When Co2(AsO4)(OH) [Cc] is calculated with r²SCAN+U, the mass density is 4.43 g/cc and the decomposition energy (negative if stable) is 54 meV atom⁻¹.
When Tl2SrSnTe4 [I-42m] is calculated with r²SCAN+rVV10, the bulk modulus B is 24 GPa.
We ran r²SCAN+U on Sr3(VO)2(AsO4)4 [P1] and found that its magnetic moment is 0.00 μB per atom.
We ran hybrid DFT (HSE06) on LiLu3O5 [C2] and found that its calculated band gap is 5.89 eV.
When LuCo2Al [Fm-3m] is calculated with DFT (r2SCAN), the E_form is -0.29 eV/atom.
When K3CrO8 [I-42m] is calculated with DFT (PBE), the mass density is 2.73 g/cc, the decomposition energy (negative if stable) is 254 meV atom⁻¹ and the crystal binding energy relative to isolated atoms is 3.80 eV/atom. When it is measured, the density is 2.89 g/cm³ (tetragonal).
We ran DD-RSH-CAM with spin-orbit coupling on CaSn2I6 [R-3m] and found that its calculated band gap is 2.82 eV.
When rubidium tin trichloride [Pnma] is calculated with r²SCAN+rVV10, the mass density is 3.29 g/cc, the decomposition energy (negative if stable) is 33 meV atom⁻¹ and the crystal binding energy relative to isolated atoms is 3.30 eV/atom.
When CsAgTe2 [I4/mmm] is calculated with r²SCAN+rVV10, the magnetic moment is 0.00 μB per atom.
When Li7Fe9O16 [P222] is calculated with r²SCAN+U, the magnetic moment is 0.09 μB per atom.
We ran DFT (r2SCAN) on NbRuSi [P-62m] and found that its atomic volume is 14.7 Å³/atom.
When CsAgCl2 [I-42d] is calculated with DFT (r2SCAN), the atomic volume is 31.6 Å³/atom. In the lab, CsAgCl2 (Cmcm) shows a volume of 29.84 Å³/atom (diffraction).
We ran DFT (r2SCAN) on Mn2SnSe2S2 [Cmmm] and found that its atomic volume is 21.4 Å³/atom.
When vanadia [I4_1] is calculated with DFT (PBE), the magnetic moment is 0.00 μB per atom.
We ran hybrid DFT (HSE06) on Li2CdSnS4 [Pmn21] and found that its calculated Eg (direct) is 3.10 eV. In the lab, Li2CdSnS4 (Pmn21) shows a band gap of 3.26 eV (powder, diffuse reflectance).
We ran DFT (r2SCAN) on LuFe2Si2 [I4/mmm] (spin-paired calculation) and found that its mass density is 8.01 g/cc, its crystal binding energy relative to isolated atoms is 5.07 eV/atom and its DOS at the Fermi level is 0.741 per eV per atom.